Simulation summary

| Compound | Space group | System | expt. | Functional | Remark | Result |
|---|---|---|---|---|---|---|
| Ti2TaNbSi2Ge2 | No. 25 | - | - | r2SCAN+rVV10 | - | density of states at the Fermi energy 0.444 states/eV per atom |
| ZrSnH4 | No. 166 | - | - | GGA-PBEsol | - | density of states at the Fermi energy 0.317 states/eV per atom |
| PdPtCu6 | No. 225 | - | - | vdW-DF-cx | - | density of states at the Fermi energy 0.374 states/eV per atom |
| SrScC4 | No. 12 | - | - | GGA-PBEsol | - | density of states at the Fermi energy 0.187 states/eV per atom; G_H 41.95 GPa; E_VRH 108.7 GPa |
| PdNiSi | No. 216 | - | - | vdW-DF-cx | - | density of states at the Fermi energy 0.582 states/eV per atom; ⟨v_F⟩ 6.929 10⁵ m/s |
| TaMoS2Se2 | No. 156 | - | - | SCAN | - | density of states at the Fermi energy 0.469 states/eV per atom |
| Si4Ge3C | P-43m | +3% biaxial strain in the (001) plane, other dimensions held | - | GGA-PBE | - | density of states at the Fermi energy 0.055 states/eV per atom |
| rock salt ZrC | No. 225 | - | shear modulus = 162 GPa (298 K), Young's modulus = 402 GPa (nanoindentation), C11 = 472 GPa (rock salt, single crystal), C12 = 98.7 GPa (rock salt, single crystal), C44 = 160 GPa (roughly, at room temperature, from phonon dispersion curves) | r²SCAN | - | density of states at the Fermi energy 0.134 states/eV per atom; G_H 172.0 GPa; E_VRH 413.3 GPa; C11 473.7 GPa; C12 109.3 GPa; C44 165.5 GPa |
| InGaNAs | P3m1 | +3.6% uniaxial strain along [1-100], other dimensions held | - | GGA-PBEsol | - | density of states at the Fermi energy 0.355 states/eV per atom; strain energy per atom 5.878 meV/atom; uniaxial tensile stress (negative in compression) 2.513 GPa |
| ZrTa2 | Fmmm | - | - | GGA-PBE | - | density of states at the Fermi energy 1.616 states/eV per atom; ⟨v_F⟩ 4.036 10⁵ m/s; G_H 41.30 GPa; E_VRH 113.1 GPa; VRH Poisson's ratio 0.369; longitudinal sound velocity v_l (polycrystalline) 3.950 km s⁻¹ |
| rock salt NbC | - | - | - | PBEsol+SOC | - | density of states at the Fermi energy 0.359 states/eV per atom; ⟨v_F⟩ 8.077 10⁵ m/s |
| ZnSiPBi | No. 160 | under 1.5 GPa | - | PBEsol+D3(BJ) | doubtful: the k-mesh, or the interpolation on it, may be too coarse | density of states at the Fermi energy 0.625 states/eV per atom; ⟨v_F⟩ 5.220 10⁵ m/s |
| FeCo2Ni3 | No. 12 | under 5 GPa | - | GGA-PBEsol | - | density of states at the Fermi energy 1.050 states/eV per atom; near-E_F spin polarization -70.72 %; maximum spin magnetic moment on a single atom 2.604 Bohr magnetons |
| In2CO | No. 156 | - | - | SCAN | - | density of states at the Fermi energy 0.182 states/eV per atom; ⟨v_F⟩ 4.404 10⁵ m/s |
| MoReTe4 | No. 187 | under 1.5 GPa | - | rVV10 | doubtful: the k-mesh, or the interpolation on it, may be too coarse | density of states at the Fermi energy 0.653 states/eV per atom; near-E_F spin polarization 32.55 % |
| MnWSb2 | No. 164 | - | - | RPBE | - | density of states at the Fermi energy 1.363 states/eV per atom; maximum spin magnetic moment on a single atom 3.116 Bohr magnetons |
| face-centered cubic Co | - | - | Young's modulus = 199.7 GPa (β (fcc), 298 K), C11 = 225 GPa (298 K); Co (ε, hexagonal, P63/mmc): shear modulus = 76 GPa | r²SCAN | - | density of states at the Fermi energy 0.621 states/eV per atom; ⟨v_F⟩ 5.580 10⁵ m/s; near-E_F spin polarization -59.03 %; G_H 106.9 GPa; E_VRH 273.8 GPa; C11 281.9 GPa |
| Ge3C | R3m | at 12 GPa | - | LDA | - | density of states at the Fermi energy 0.181 states/eV per atom; ⟨v_F⟩ 6.374 10⁵ m/s |
| ReWS2Se2 | No. 187 | uniaxial strain ε = -1% along [1-100] | - | PBE+D3(BJ) | - | density of states at the Fermi energy 0.357 states/eV per atom; strain energy per atom 1.076 meV/atom; uniaxial tensile stress (negative in compression) -1.892 GPa |
| FeMoPBi | No. 156 | - | - | LDA | - | density of states at the Fermi energy 0.640 states/eV per atom; ⟨v_F⟩ 2.381 10⁵ m/s; maximum spin magnetic moment on a single atom 0.000 Bohr magnetons |
| CdI2-type PtSe2 | - | - | - | r2SCAN+rVV10 | - | density of states at the Fermi energy 0.210 states/eV per atom; ⟨v_F⟩ 3.967 10⁵ m/s |
| HfTa2 | Fd-3m | - | - | r²SCAN | doubtful | density of states at the Fermi energy 2.235 states/eV per atom |
| Pb2HfNbO6 | No. 99 | under 9 GPa | - | r²SCAN | - | density of states at the Fermi energy 0.448 states/eV per atom |
| Ta2TiC2 | No. 166 | - | - | PW91 | - | density of states at the Fermi energy 0.230 states/eV per atom |
| KLaRuO4 | I4mm | +4.5% biaxial strain in the (001) plane | - | r²SCAN | - | density of states at the Fermi energy 0.836 states/eV per atom; strain energy per atom 45.78 meV/atom; average in-plane stress (tensile positive) 10.03 GPa |
| LuNbC2 | No. 166 | - | - | GGA-PBEsol | - | density of states at the Fermi energy 0.167 states/eV per atom; ⟨v_F⟩ 5.214 10⁵ m/s |
| Ni2AsBr | No. 156 | under 4 GPa | - | rVV10 | - | density of states at the Fermi energy 1.014 states/eV per atom; ⟨v_F⟩ 2.001 10⁵ m/s; near-E_F spin polarization -32.32 %; maximum spin magnetic moment on a single atom 0.595 Bohr magnetons |
| Bi2Te3-type In2Te3 | No. 166 | at the lattice parameters of Sb2Te3 | - | revPBE | - | density of states at the Fermi energy 0.277 states/eV per atom |
| VRuO4 | Cmmm | +1.2% uniaxial strain along [001] | - | GGA-PBE | - | density of states at the Fermi energy 0.679 states/eV per atom; strain energy per atom 1.167 meV/atom; uniaxial tensile stress (negative in compression) 2.631 GPa |
| theta-TaN | - | biaxial ε_∥ = -1.2%, (0001) plane | - | GGA-PBE | - | density of states at the Fermi energy 0.032 states/eV per atom; strain energy per atom 8.117 meV/atom; average in-plane stress (tensile positive) -10.09 GPa |
| Y6AlC2Pb | No. 123 | biaxial ε_∥ = -3%, (001) plane | - | WC | - | density of states at the Fermi energy 0.304 states/eV per atom; strain energy per atom 30.03 meV/atom; average in-plane stress (tensile positive) -7.337 GPa |
| Re2NiSn | No. 40 | - | - | GGA-PBEsol | - | density of states at the Fermi energy 0.715 states/eV per atom |